DFT results

Q: What does hybrid DFT (HSE06) give for CaAlPO [P63mc]?
A: The calculated E_g (direct) is 3.936 eV.

Task: estimate the DFT-PBEsol result for Fr2CsScF6 [I4/m] (remark: doubtful: the cell and its end members may not have kept one structure).
Answer: mixing energy relative to Fr3ScF6 and Cs3ScF6 in the I4/m structure -6.971 meV atom⁻¹

Q: What does hybrid DFT (HSE06) give for GaAl3N3P [Amm2]?
A: The calculated E_g (direct) is 0.383 eV.

Q: What does DFT (r2SCAN) give for Ru3As7P5 [P1] (+2% uniaxial deformation along [010]) (remark: doubtful)?
A: The ⟨ε_∞⟩ is 17.73 and the long-wavelength refractive index n_∞ averaged over polarisation directions is 4.211.

Q: What does DFT-PBEsol give for CsRb2BiF6 [R3] (+0.5% biaxial strain parallel to (0001))?
A: The total (electronic + ionic) dielectric constant is 6.9.

Q: What does DFT-PBEsol give for hcp titanium (-2.4% uniaxial deformation along [1-100])?
A: The λ_e-ph is 0.693 and the mean free path of electrons at 300 K is 2.433 nm.
As measured, unstrained Ti (P63/mmc) has an electron–phonon coupling constant of 0.38 (empirical, from tunnelling, Tc and specific heat).

Task: estimate the DFT (r2SCAN) result for wolframite-type MgMoO4 [P2/c] (at 6 GPa) (remark: without LO-TO splitting).
Answer: highest phonon wavenumber at q = 0 (without LO–TO splitting) 927 1/cm

Q: What does WC give for SrPb2SnO [P4/mmm] (on the lattice of Ba2SrSnO) (remark: doubtful)?
A: The mean density of states in a window of roughly ±0.2 eV centred on E_F is 0.288 states/eV per atom.

Q: What does TASK give for KLiTe [P-6m2]?
A: The calculated bandgap energy is 4.34 eV.

Q: What does LAK give for IrRhZnAl [F-43m] (-0.8% biaxial strain parallel to (110))?
A: The calculated bandgap energy is 0.00 eV.

Task: estimate the DFT (LDA) result for Zr2N2Te [P63/mmc].
Answer: mean density of states in a window of roughly ±0.2 eV centred on E_F 0.120 states/eV per atom

Q: What does PET-OMat-S (machine-learned potential) give for LiIn2PS2 [I-4m2]?
A: The frequency of the lowest Γ-point optical mode (negative values denote imaginary frequencies) is 60.48 1/cm, the isotropic average of the lattice thermal conductivity tensor at 300 K is 14.09 W m-1 K-1, the basal-plane (⊥ c) lattice thermal conductivity at T = 300 K is 18.39 W m-1 K-1 and the average κ_L at 300 K (isotopically pure) is 14.20 W m-1 K-1.

Task: estimate the DFT (r2SCAN) result for NiAs-type ScTe [P63/mmc] (remark: without LO-TO splitting).
Answer: highest phonon wavenumber at q = 0 (without LO–TO splitting) 210 1/cm

Q: What does r2SCAN+D3(BJ) give for copper metasilicate [Pmma] (+1% biaxial strain parallel to (001)) (remark: not the ground state)?
A: The atomic volume is 11.3 Å^3/atom.
Measurements on unstrained CuSiO3 (R-3) find a volume of 15.50 Å³/atom (diffraction).

Task: estimate the PET-OMAD-S (machine-learned potential) result for Ga2ZnGeN4 [I-4].
Answer: frequency of the lowest Γ-point optical mode (negative values denote imaginary frequencies) 170.7 1/cm

Task: estimate the MACE-MPA-0 (machine-learned potential) result for Ge2Si3C2 [R3m] (pressure: 2 GPa) (remark: without LO-TO splitting).
Answer: highest phonon wavenumber at q = 0 (without LO–TO splitting) 692 1/cm

Q: What does DFT-PBEsol give for Fr2Rb6Te3Se [Fmm2]?
A: The effective mass of electrons is 0.29 m_e.

Task: estimate the r2SCAN+D3(BJ) result for γ-selenium dioxide [Pmc21].
Answer: frequency of the lowest Γ-point optical mode (negative values denote imaginary frequencies) 30.45 1/cm

Task: estimate the PET-OMAD-S (machine-learned potential) result for Y6P3TeS2 [C2/m] (+3.38% shear strain between [100] and [010]).
Answer: frequency of the lowest Γ-point optical mode (negative values denote imaginary frequencies) 99.75 1/cm

Q: What does SCAN give for Ag2HgGeSe4 [I-4] (remark: doubtful: it includes the strain energy of another functional's geometry)?
A: The heat of formation is -0.21 eV per atom.

Task: estimate the DFT-PBEsol result for Ag2CdSe4 [I41/a] (pressure: 4 GPa) (remark: doubtful: the cell's symmetry or starting geometry may have kept it from a lower structure).
Answer: calculated bandgap energy 0.00 eV

Q: What does r2SCAN+D4 give for Sr2SeI2 [P-3m1]?
A: The heat of formation is -2.25 eV per atom.

Task: estimate the r2SCAN+D3(BJ) result for KNaLiVSe4 [I-4].
Answer: hole effective mass (harmonic mean over directions) 1.793 m_e and ω_max(Γ) of the simulation cell 372.3 1/cm

Q: What does AM05 give for CrPdNi4 [F-43m] (remark: not the ground state)?
A: The mean density of states in a window of roughly ±0.4 eV centred on E_F is 1.749 states/eV per atom, the DOS spin polarization near E_F is 43.63 % and the highest spin moment of any atom is 2.727 μB.

Q: What does DFT-PBEsol give for Ta3AgAu [I4mm]?
A: The mean density of states in a window of roughly ±0.4 eV centred on E_F is 0.589 states/eV per atom, the ω_max(Γ) of the simulation cell is 183.2 1/cm and the mixing energy relative to Ta3Au2 and Ta3Ag2 in the I4/mmm structure is -4.742 meV atom⁻¹.

Q: What does hybrid DFT (HSE06) give for L12 NbRh3 (under biaxial strain of +3% in the (110) plane, other dimensions fixed) (remark: without LO-TO splitting)?
A: The highest phonon wavenumber at q = 0 (without LO–TO splitting) is 225 1/cm.

Task: estimate the G0W0+BSE result for GaAl4N5 [I4/m] ([001] axis strained by +1.5%, remaining dimensions unchanged).
Answer: index of refraction n at a wavelength of 589 nm accounting for electron-hole attraction 2.348

Q: What does DFT-PBEsol give for Cd4ZnS4Se [R3m] (remark: doubtful)?
A: The ⟨ε_∞⟩ is 6.657, the isotropic average of the lattice thermal conductivity tensor at 300 K is 9.949 W m-1 K-1, the basal-plane (⊥ c) lattice thermal conductivity at T = 300 K is 10.60 W m-1 K-1, the lattice thermal conductivity parallel to c (300 K) is 8.649 W m-1 K-1, the average κ_L at 300 K (isotopically pure) is 10.32 W m-1 K-1 and the long-wavelength refractive index n_∞ averaged over polarisation directions is 2.580.

Q: What does r2SCAN+SOC give for FeRh2In [P4/mmm]?
A: The mean density of states in a window of roughly ±0.2 eV centred on E_F is 0.584 states/eV per atom, the highest spin moment of any atom is 3.418 μB and the max. abs. orbital moment on a single atom is 0.044 μB.

Task: estimate the DFT (r2SCAN) result for RuCo4Al5 [P4/mmm].
Answer: unit cell dimension a 2.863 angstrom, c lattice constant 14.28 angstrom, ρ 6.692 g/cc and average nearest-neighbour interatomic distance 2.467 angstrom

Task: estimate the DFT-PBEsol result for Be3CdTe4 [Cm].
Answer: K_0 53 GPa

Task: estimate the PET-OMAD-S (machine-learned potential) result for Mo2Al2C [P63/mmc] (remark: without LO-TO splitting).
Answer: highest phonon wavenumber at q = 0 (without LO–TO splitting) 666 1/cm